Ga2V5C3 in R-3m / PET-OMat-S (machine-learned potential) / elastic constant C44 147.6 GPa / ν_H 0.211 / longitudinal sound velocity v_l (polycrystalline) 7.350 km s⁻¹ / transverse wave speed c_T in a polycrystalline solid 4.447 km s⁻¹ / Debye characteristic temperature from elastic data 649.4 K
Mo2RhPt in Cmmm / SevenNet-l3i5 (machine-learned potential) / V/N 15.3 Å³/atom
Ti2HfS6 in C2/m, at the lattice parameters of HfZr2S6 / vdW-DF-cx / hole eff. mass (directional harmonic avg.) 0.771 m_e
CuGe2SSe2 in Imm2 / MACE-MPA-0 (machine-learned potential) (remark: without LO-TO splitting) / highest-frequency Γ mode without LO–TO splitting 171 cm^-1
BiYO2Se in Cmcm, (100) biaxial strain, ε = -1.2% / HSE06 / calculated direct band gap 2.902 eV / hole eff. mass (directional harmonic avg.) 0.566 m_e / total energy per atom referenced to zero strain 2.894 meV/atom / mean in-plane normal stress in the tension-positive convention -2.193 GPa
YGeTaO6 in P312, -1% biaxial strain in the (0001) plane / PBEsol / CBM effective mass 0.64 m_e
bcc SF6, at p = 2 GPa / HSE06+D3 (remark: doubtful: two programs disagree under rev-vdW-DF2) / V/N 12.3 Å³/atom; vs observed: SF6 (C2/m) at ambient pressure: volume = 12.64 Å³/atom (diffraction)
TaYCdSrO6 in F-43m / r2SCAN (remark: doubtful: two programs disagree under PBEsol) / CBM effective mass 0.85 m_e
Pt2ZrS4Te2 in C2/m / r2SCAN / V/N 24.6 Å³/atom
AlMnSc in Imma / PBEsol / V/N 15.7 Å³/atom
ZnSnPbS3 in I4mm / r2SCAN / heat of formation -0.57 eV per atom
Pd2BaSb2 in I4/mmm, +3.6% strain along [100], no Poisson relaxation / MS-B86bl / density of states N(E) averaged over approximately E_F ± 0.2 eV 0.428 states/eV per atom / total energy per atom referenced to zero strain 11.63 meV/atom / applied uniaxial stress (σ > 0 for tension) 4.044 GPa